{"formula": "tetragonal rutile tin dioxide", "case": "-1.6% biaxial strain in the (001) plane", "measured": "SnO2 (P42/mnm): band gap 3.7 eV (n-type)", "xc": "PBE", "theoretical minimum vertical band gap [eV]": 0.812}
{"formula": "TiSiC₂", "sg": "P6₃mc, #186", "case": "-0.8% biaxial strain in the (11-20) plane", "xc": "SCAN", "strain energy per atom [meV/atom]": 2.041, "avg. in-plane stress (+ = tension) [GPa]": -3.163}
{"formula": "ordered W₀.₅Mo₀.₅Te₂", "sg": "Pm, #6", "case": "+1.5% shear strain between [010] and [001]", "xc": "LDA", "density of electronic states g(E) within roughly 0.4 eV on either side of the Fermi level [states/eV per atom]": 0.336}
{"formula": "PbLaNi₂S₆", "sg": "Fm3̄m, #225", "xc": "PET-OMat-S (machine-learned potential)", "minimum optical phonon frequency ω_min at the Γ point (imaginary modes negative) [cm⁻¹]": -148.8}
{"formula": "La₂FeScO₆", "sg": "P4/mmm, #123", "xc": "AM05", "density of electronic states g(E) within roughly 0.2 eV on either side of the Fermi level [states/eV per atom]": 0.366, "spin polarisation of the electronic states near the Fermi level [%]": -77.73, "max. atomic spin moment m_s [μB]": 2.067}
{"formula": "rhombohedral double perovskite Ba₂BiTaO₆", "case": "-3% biaxial strain in the (0001) plane, other dimensions held", "measured": "Ba2BiTaO6 (R-3): band gap 3.2 eV (film, 40 nm, optical absorption)", "xc": "PBEsol", "theoretical minimum vertical band gap [eV]": 2.379}
{"formula": "ZrTaCoSi₂", "sg": "I4̄m2, #119", "case": "-3% biaxial strain in the (001) plane", "xc": "PBEsol", "theoretical band gap E_g [eV]": 0.00}
{"formula": "ordered Ge₀.₅SiSn₀.₅C", "sg": "P3m1, #156", "case": "+1.5% biaxial strain in the (0001) plane", "xc": "PBEsol", "(0001) out-of-plane strain [%]": -0.545}
{"formula": "6H-SiC", "sg": "P63mc", "measured": "electron mass 0.69 m_e (6H)", "xc": "PBE", "m_e* [m0]": 0.50}
{"formula": "FeCoPt₂", "sg": "Fm3̄m, #225", "xc": "r2SCAN", "remark": "not the ground state", "density of electronic states g(E) within roughly 0.2 eV on either side of the Fermi level [states/eV per atom]": 0.681, "avg. Fermi velocity v_F [10⁵ m/s]": 4.500, "spin polarisation of the electronic states near the Fermi level [%]": -63.21, "max. atomic spin moment m_s [μB]": 3.238}
{"formula": "ZrO2", "sg": "P42/nmc", "case": "-2.4% biaxial strain in the (001) plane", "xc": "rigid-ion Morse (force field)", "remark": "doubtful", "strain energy per atom [meV/atom]": 31.31, "avg. in-plane stress (+ = tension) [GPa]": -19.77}
{"formula": "lutetium tantalate (LuTaO₄)", "sg": "P4̄m2, #115", "measured": "LuTaO4 (phase not stated): density 9.75 g/cm³", "xc": "PBE", "a [Å]": 3.564, "unit cell dimension c [Å]": 5.327, "density [g/cm^3]": 10.30, "⟨d_NN⟩ [Å]": 2.077, "minimum Ta–neighbor distance d_min [Å]": 2.017}
{"formula": "Cs₂MnSe₂O₆", "sg": "R3̄m, #166", "xc": "PBE+U", "ΔE_f [eV atom⁻¹]": -1.75}
{"formula": "CoNi₂Cu₃", "sg": "Pmmm, #47", "case": "-2% uniaxial strain along [010]", "xc": "PBE", "net spin moment [μB per atom]": 0.45}
{"formula": "Mn₂Ni₄TlGa", "sg": "R3̄m, #166", "xc": "MACE-MPA-0 (machine-learned potential)", "remark": "without LO-TO splitting", "highest optical phonon frequency at Γ [cm⁻¹]": 242}
{"formula": "TaMoCo4", "sg": "F-43m", "xc": "PET-OMat-S (machine-learned potential)", "remark": "without LO-TO splitting", "highest optical phonon frequency at Γ [cm⁻¹]": 371}